DFT results

- ordered BaTi0.5Zr0.5O3 (P4/mmm, #123), +1% uniaxial strain along [100]: r2SCAN meta-GGA (remark: doubtful) harmonic mean of the directional hole effective masses 1.354 mₑ
- orthorhombic perovskite MgGeO3, +1% biaxial strain in the (001) plane: LAK calculated E_gap 3.90 eV; vs measured: unstrained MgGeO3 (Pbca): optical gap 5.68 eV (polycrystal, 295 K, diffuse reflectance)